DFT results

Task: estimate the DFT-LDA result for Pb₂Cd₂Se₂TeS in Pm, No. 6 (1 + 1 superlattice).
Answer: volume 25.3 Å³ per atom

Task: estimate the optB88-vdW result for a 2D form of tungsten disulfide (two layers, turned 180°, S over W).
Answer: electron affinity 4.11 eV

Task: estimate the GGA-PBEsol result for AlCNi₃ in Pm-3m, No. 221.
Answer: volume 10.4 Å³ per atom

Task: estimate the PET-OMat-S (machine-learned potential) result for NbW₂CrAsP in P4mm, No. 99 (1 + 1 superlattice).
Answer: energy of formation -0.13 eV per atom

Q: What does HSEsol give for a 2D form of manganese disulfide (remark: not the ground state)?
A: The largest spin moment on one atom is 3.181 μB.

Q: What does PW91 give for KLaRu2O6 in P4/mmm (remark: doubtful)?
A: The largest spin moment on one atom is 0.138 μB.

Task: estimate the GGA-PBE result for Hf₃Zr₃C₂N₂ in R32, No. 155 (1 + 1 superlattice).
Answer: density of states within about 0.4 eV of the Fermi level 0.577 states/eV per atom

Q: What does GGA-PBE give for Y2InN3 in Immm?
A: The energy of formation is -1.04 eV per atom.

Task: estimate the r2SCAN+D3(BJ) result for CsAgO in Cmcm, No. 63.
Answer: volume 29.4 Å³ per atom
In experiments on CsAgO (I4/m), the volume is 27.01 Å³/atom (diffraction).

Q: What does TPSS give for Co2Sb2PS in Pm (remark: doubtful: it includes the strain energy of another functional's geometry)?
A: The energy of formation is -0.31 eV per atom.

Q: What does GGA-PBEsol give for SiSn in P-6m2, No. 187?
A: The volume is 26.8 Å³ per atom.

Task: estimate the PBEsol+D3 result for a sheet of InGaTe2 (two layers, parallel, Te over Te) (remark: doubtful).
Answer: electron affinity 4.03 eV

Q: What does PET-OMAD-S (machine-learned potential) give for MoWRe₆ in P-6m2, No. 187 (1 + 1 superlattice)?
A: The elastic constant C44 is 73.54 GPa, the Poisson's ratio (Hill average) is 0.374, the longitudinal speed of sound in a polycrystal is 4.686 km/s, the transverse speed of sound in a polycrystal is 2.099 km/s and the elastic Debye temperature is 286.8 K.

Task: estimate the PBE+D3(BJ) result for a 2D form of cadmium bromide (two layers, turned 180°, Br over Br).
Answer: electron affinity 4.07 eV

Task: estimate the r2SCAN meta-GGA result for body-centered cubic niobium.
Answer: density of states within about 0.4 eV of the Fermi level 1.341 states/eV per atom, Drude plasma energy (mean over directions) 9.312 eV and resistivity times mean free path, ρλ (mean over directions) 3.950 10⁻¹⁶ Ω m²
Measurements on it find a plasma energy of 7.21 eV (from infrared Drude fit, optical) and a product of resistivity and mean free path of 3.7 10⁻¹⁶ Ω m² (the empirical constant of Goodman and Kuhn).

Task: estimate the GGA-PBE result for ZrTaGe2Si2 in P2 (2 + 2 superlattice).
Answer: volume 16.4 Å³ per atom